Simulation summary

| formula | symmetry | system | theory | volume [Å³ per atom] | measured |
|---|---|---|---|---|---|
| Pd$_2$Ni$_4$ZnCd$_5$ | I4/mmm | at 6 GPa | rev-vdW-DF2 | 14.5 | - |
| Nb$_2$Pd$_3$ | Immm | -1.5% uniaxial strain along [010] | r2SCAN meta-GGA | 15.8 | - |
| Y6C3Se2S | C2/m | +0.5% biaxial strain in the (001) plane | r2SCAN meta-GGA | 20.0 | - |
| SrGeN2 | I-42d | - | r2SCAN+D3(BJ) | 14.1 | - |
| SnSTe | C2/m | +0.8% biaxial strain in the (100) plane | rev-vdW-DF2 | 29.7 | - |
| MoPt2 | Fd-3m | - | PET-OMat-S (machine-learned potential) | 16.3 | MoPt2 (Immm): volume = 14.77 Å³/atom (diffraction) |
| PtSO$_4$ | I-4 | - | TM | 11.9 | - |
| CdIn$_2$Te$_4$ | I4/m | - | DFT (PBEsol) | 34.0 | CdIn2Te4 (I-4): volume = 34.10 Å³/atom (diffraction) |
| MgSnBr6 | R-3 | +3% biaxial strain in the (0001) plane | DFT (PBEsol) | 29.2 | - |
| Sc$_2$AgF$_8$ | C2/m | - | HSE06 hybrid DFT | 12.9 | - |
| Pb$_4$Te$_4$SeS | P2/m | - | DFT-LDA | 29.1 | - |
| WPt3 | I4/mmm | at 5 GPa | optB86b-vdW | 15.0 | - |
| Zr$_4$NiCu | I422 | - | r2SCAN meta-GGA | 18.6 | - |
| SnRuGe | F-43m | - | PET-OMat-S (machine-learned potential) | 19.8 | - |
| ordered Mg$_{0.25}$Zn$_{0.75}$O | Cmmm | -2.4% uniaxial strain along [100] | PET-MAD-S 1.6 (machine-learned potential) | 9.5 | - |
| AgTi | P-6m2 | - | optB88-vdW | 17.3 | AgTi (P4/mmm): volume = 17.17 Å³/atom (diffraction) |